Task: estimate the PBEsol result for CaYNi2As2 (P-3m1).
Answer: ρ(300 K) 18.0 μΩ-cm

Task: estimate the r2SCAN result for Zn3Ga5 (R-3m).
Answer: density of states within about 0.2 eV of the Fermi energy 0.309 states/eV per atom

Q: What does LDA give for trigonal KAsS2 (P-3m1)?
A: The bulk modulus K is 55 GPa.

Task: estimate the r2SCAN result for fluorite-type PtSn2 (Fm-3m) (+2.4% biaxial strain in the (110) plane).
Answer: mean atomic volume 23.2 Å3/atom
When unstrained PtSn2 (Fm-3m) is measured, the volume is 22.25 Å³/atom (diffraction).

Q: What does EAM (force field) give for tetragonal Fe-Pd-Cu compound FePd2Cu (P4/mmm) (+0.75% strain applied along the [001] axis)?
A: The lowest Γ-point phonon frequency excluding acoustic modes (imaginary reported as negative) is 99.37 cm⁻¹.

Q: What does HSE06 give for monoclinic Cs2Cu2TeSe (Pm)?
A: The ω_max(Γ) of the simulation cell is 304.3 cm⁻¹ and the alloy formation enthalpy from the Cmcm parent compounds CsCuSe and CsCuTe is 3.923 meV/atom.

Task: estimate the AM05 result for BaAlGaO4 (Cc).
Answer: electron effective mass 0.41 m0

Task: estimate the r2SCAN+rVV10 result for CuAg8 (I4/mmm).
Answer: formation enthalpy 0.04 eV/atom

Q: What does SCAN give for NiAs-type AlAs (biaxial ε∥ = -1.2%, (0001) plane)?
A: The density of states within about 0.2 eV of the Fermi energy is 0.176 states/eV per atom, the average Fermi velocity is 6.951 10⁵ m/s, the energy difference ΔE with respect to the unstrained lattice is 3.239 meV/atom and the mean in-plane normal stress in the tension-positive convention is -2.139 GPa.

Task: estimate the LDA+SOC result for tetragonal SrRhGeSi2 (I4mm).
Answer: formation enthalpy -0.68 eV/atom

Task: estimate the r2SCAN result for trigonal hafnium sulfide (Hf2S) (P-3m1).
Answer: stiffness matrix element C13 104.5 GPa, stiffness matrix element C33 226.3 GPa, stiffness matrix element C44 102.0 GPa, VRH Poisson's ratio 0.293, polycrystalline longitudinal elastic wave velocity vl 4.565 km/s and shear sound speed (polycrystalline) 2.472 km/s

Task: estimate the r2SCAN result for monoclinic SnSi3C6 (Cm) (at a pressure of 10 GPa).
Answer: mean atomic volume 9.9 Å3/atom